Computed values

| Formula | Symmetry | System | Functional | Atomic volume [Å^3/atom] | expt. |
|---|---|---|---|---|---|
| tetragonal W2Ti2GeSi7 | P4mm | - | SOGGA11 | 14.7 | - |
| Nb4Se3S | P-6m2 | at 15 GPa | HSE12s+SOC | 15.7 | - |
| orthorhombic Ag2SnGeTe4 | Fmm2 | - | optB88-vdW | 33.8 | - |
| tetragonal Ba2HfZrN4 | I-4 | - | SCAN | 19.2 | - |
| MgCdHg2Se4 | I-42m | +1.6% uniaxial strain along [100] | DFT-HSE06 | 28.6 | - |
| ZnInAlSe4 | I-4 | - | MS1 | 26.5 | - |
| cubic Sr2ScSbO6 | Fm-3m | - | DFT (LDA) | 12.8 | - |
| orthorhombic KPbF3 | Pmmn | - | DFT-PBEsol | 21.0 | - |
| trigonal La3Te2S | P-3m1 | external pressure of 2 GPa | SCAN+rVV10 | 29.8 | - |
| tetragonal InAl2BN4 | P-42m | biaxial ε∥ = +1%, (001) plane | DFT-PBEsol | 10.3 | - |
| rhombohedral SiO2 (silica) | R32 | - | DFT-r2SCAN | 16.0 | SiO2 (P3221): volume 12.55 Å³/atom (diffraction) |
| monoclinic Pb4SSe2Te | P2/m | biaxial ε∥ = +0.8%, (001) plane | HISS+SOC | 29.3 | - |
| monoclinic Ag2HfBr4Cl2 | C2/m | - | DFT (LDA) | 25.3 | - |
| orthorhombic Sr2Y2NaAgSe6 | Amm2 | - | DFT-r2SCAN | 26.3 | - |
| hexagonal Ti6NbAlC4 | P-6m2 | - | DFT-HSE06 | 12.7 | - |
| rhombohedral Cd4STe3 | R3m | - | PET-OMAD-S (machine-learned potential) | 31.7 | - |
| Y2Ni4Si2AsP | Amm2 | - | DFT-r2SCAN | 14.8 | - |
| Al3GaN3P | Cm | - | PET-MAD-S 1.6 (machine-learned potential) | 12.7 | - |
| rhombohedral Sn2MoSiO6 | R3 | - | rVV10 | 15.2 | - |
| tetragonal ScLa2Y | P4/mmm | - | DFT (LDA) | 30.3 | - |
| rhombohedral SrAg2Ga | R-3m | - | DFT-PBEsol | 23.7 | - |
| monoclinic Cu2HgSnSe3Te | Cm | biaxial ε∥ = -1.5%, (010) plane | DFT-PBEsol | 25.0 | - |
| CeFeGe3 | I4mm | +2% uniaxial strain along [001] | DFT (LDA) | 17.4 | - |
| Ta2VC3 | P-3m1 | - | DFT-r2SCAN | 10.4 | - |